{"compound": "CdSiCl6", "system": "2D slab", "method": "GGA-PBE", "calculated lowest direct bandgap [eV]": 3.777}
{"compound": "Y2GeSnO7", "space_group": "Cm, no. 8", "method": "HSE06@PBE", "calculated lowest direct bandgap [eV]": 5.067}
{"compound": "SrPbF4", "space_group": "R-3m", "method": "r²SCAN", "calculated lowest direct bandgap [eV]": 5.456}
{"compound": "ordered Hf0.25Zr0.75O2", "space_group": "P-4m2, no. 115", "system": "+2.25% (100) biaxial strain", "method": "AM05", "calculated lowest direct bandgap [eV]": 3.994}
{"compound": "ScNbO4", "space_group": "P-4m2, no. 115", "system": "at 6 GPa", "method": "HSE", "calculated lowest direct bandgap [eV]": 3.666, "measured": "ScNbO4 (monoclinic wolframite-type, P2/c) at ambient pressure: band gap 4.8 eV (powder, UV-vis diffuse reflectance)"}
{"compound": "Ge2ZrTiO6", "space_group": "Pmm2, no. 25", "system": "at 12 GPa", "method": "rVV10", "calculated lowest direct bandgap [eV]": 2.086}
{"compound": "SnCdTe2", "space_group": "R3m, no. 160", "system": "[1-100]–[11-20] shear strain: +1.5%", "method": "HSE06@PBE", "remark": "doubtful: the step to a band edge, which was taken from another method's bands, may not hold here", "calculated lowest direct bandgap [eV]": 0.231}
{"compound": "GaS", "space_group": "I4/mcm, no. 140", "system": "at 2 GPa", "method": "r²SCAN", "calculated lowest direct bandgap [eV]": 0.254, "measured": "GaS (hexagonal layered, P63/mmc) at ambient pressure: smallest direct gap 3.1 eV"}
{"compound": "LiBiZr2Se6", "space_group": "Pmm2, no. 25", "system": "at 1 GPa", "method": "PBE0", "calculated lowest direct bandgap [eV]": 2.385}
{"compound": "Sb4Se3SI4", "space_group": "Pm, no. 6", "system": "+2% axial strain in the [100] direction", "method": "PBE+D3(BJ)", "calculated lowest direct bandgap [eV]": 1.404}
{"compound": "CdI2-type SnSe2", "method": "PBE0", "calculated lowest direct bandgap [eV]": 2.090, "measured": "smallest direct gap 1.62 eV (CdI2 type (C6), direct transition, optical absorption)"}
{"compound": "HfSnS3Se", "space_group": "P3m1, no. 156", "system": "under uniaxial strain of +2.4% in the [1-100] direction, other dimensions fixed", "method": "HSE", "calculated lowest direct bandgap [eV]": 2.127}
{"compound": "Cu3VO4", "space_group": "I-42m, no. 121", "method": "GLLB-SC", "calculated lowest direct bandgap [eV]": 1.728, "measured": "optical gap 1.17 eV (roughly, at an unstated temperature, by diffuse reflectance, on a powder)"}
{"compound": "Hf2N2S", "space_group": "P6_3/mmc, no. 194", "method": "r²SCAN", "calculated lowest direct bandgap [eV]": 2.211}
{"compound": "WZ InAs", "method": "r²SCAN", "calculated lowest direct bandgap [eV]": 0.190, "measured": "InAs (wurtzite, P63mc): band gap 0.44 eV (nanostructure, 300 K, polarized photocurrent spectroscopy)"}
{"compound": "InAlO3", "space_group": "R32, no. 155", "method": "WC", "calculated lowest direct bandgap [eV]": 2.477}
{"compound": "Cs2PbSnI6", "space_group": "P4/mmm", "method": "GGA-PBE", "calculated lowest direct bandgap [eV]": 0.867, "measured": "Cs2PbSnI6 (alloy, Pnma): band gap 1.35 eV (film, optical absorption onset)"}
{"compound": "Al3GaO6", "space_group": "R-3", "system": "+2% biaxial strain in the (0001) plane, other dimensions held", "method": "HSE06@PBE", "calculated lowest direct bandgap [eV]": 6.116, "measured": "Al3GaO6 (alloy, R-3c): band gap 7.88 eV (film, XPS energy-loss onset)"}
{"compound": "InGaSSe", "space_group": "Pm, no. 6", "system": "under uniaxial strain of +1.5% in the [100] direction, other dimensions fixed", "method": "PBE+D3(BJ)", "calculated lowest direct bandgap [eV]": 0.595}
{"compound": "ScAlAs2", "space_group": "P3m1, no. 156", "system": "at 4 GPa", "method": "GW (G0W0@PBEsol)", "calculated lowest direct bandgap [eV]": 2.375}
{"compound": "Ga3Al2AsSb4", "space_group": "Imm2, no. 44", "method": "PBE0", "calculated lowest direct bandgap [eV]": 1.645}
{"compound": "Cd2ZnSeTe2", "space_group": "P3m1, no. 156", "system": "-0.8% (10-10) biaxial strain", "method": "GGA-PBE", "calculated lowest direct bandgap [eV]": 0.202}
{"compound": "BaMg2Bi2", "space_group": "P-3m1", "system": "+2.4% uniaxial strain along [0001], other dimensions held", "method": "GW (G0W0@LDA)", "calculated lowest direct bandgap [eV]": 1.072}
{"compound": "HfSiO4", "space_group": "Cmmm, no. 65", "system": "-3% (001) biaxial strain", "method": "r2SCAN+rVV10", "calculated lowest direct bandgap [eV]": 2.643}
{"compound": "La4LuSc3O12", "space_group": "P-1, no. 2", "system": "+2% axial strain in the [001] direction", "method": "GGA-PBEsol", "calculated lowest direct bandgap [eV]": 3.802}
{"compound": "Li8PbO6", "space_group": "R-3", "system": "at 2.5 GPa", "method": "PBE0@PBE", "calculated lowest direct bandgap [eV]": 5.111}
{"compound": "InGaPAs", "space_group": "Pmm2, no. 25", "system": "-1% (100) biaxial strain", "method": "PW91", "calculated lowest direct bandgap [eV]": 0.181}
{"compound": "NbS2Cl2", "space_group": "C2/m, no. 12", "method": "GW (G0W0@PBE)", "calculated lowest direct bandgap [eV]": 2.584}
{"compound": "Cu2InAlO4", "space_group": "C2/m", "method": "GGA-PBEsol", "calculated lowest direct bandgap [eV]": 1.177}
{"compound": "La3Ti2N3O4", "space_group": "I-4m2, no. 119", "system": "at 12 GPa", "method": "GGA-PBEsol", "calculated lowest direct bandgap [eV]": 0.892}
{"compound": "CaMgFeH6", "space_group": "F-43m, no. 216", "system": "+1.5% biaxial (110) strain at constant perpendicular cell length", "method": "HSEsol", "calculated lowest direct bandgap [eV]": 3.878}
{"compound": "TiSn3O8", "space_group": "I-42m, no. 121", "method": "DFT-LDA", "calculated lowest direct bandgap [eV]": 2.401}